- scandium lead nitride (Sc2PbN) (P63/mmc): HSE06 hybrid DFT calculated band gap 0.00 eV
- barium calcium niobium oxide (Ba3CaNb2O9) (P-3m1): DD-RSH-CAM with spin-orbit coupling calculated band gap 5.44 eV
- molybdenum oxide (Mo2O3) (R-3c): HSE06 hybrid DFT calculated band gap 0.00 eV
- Sr2ZnTeO6 (C2/m): r2SCAN meta-GGA calculated band gap 2.44 eV [experiment: band gap = 4.14 eV (powder, 298 K, diffuse reflectance)]
- sodium mercury selenide (Na2HgSe2) (I4/mmm): HSE06 hybrid DFT calculated band gap 1.97 eV
- copper iron tin sulfide (Cu2FeSn3S8) (R-3m): an optimally tuned hybrid with spin-orbit coupling calculated band gap 1.49 eV
- Sr3Zn4Ga4 intermetallic (Immm): r2SCAN meta-GGA calculated band gap 0.00 eV
- LiSc3Pt4 intermetallic (P4/mmm): r²SCAN+rVV10 calculated band gap 0.00 eV
- Cr2SiO8 (P-3): HSE06 hybrid DFT calculated band gap 3.46 eV
- Ca2PO3N (Pnma): HSE06 hybrid DFT calculated band gap 5.48 eV
- zirconium molybdenum oxide (ZrMo2O8) (P-3m1): HSE06 hybrid DFT calculated band gap 4.62 eV
- Cd2ZnO3 (Imm2): DD-r²SCANH with spin-orbit coupling calculated band gap 1.25 eV
- barium silver selenide (Ba2Ag2Se3) (R-3m): HSE06 hybrid DFT calculated band gap 2.13 eV
- CaFe2O4-type SrY2O4: HSE06 hybrid DFT calculated band gap 5.30 eV [experiment: band gap = 6.1 eV (vacuum-ultraviolet reflectance)]
- anti-ThCr2Si2-type Er2BiO2: r2SCAN meta-GGA (remark: 4f levels left out) calculated band gap 0.00 eV
- C4H4N8 (P21/c): HSE06 hybrid DFT calculated band gap 3.29 eV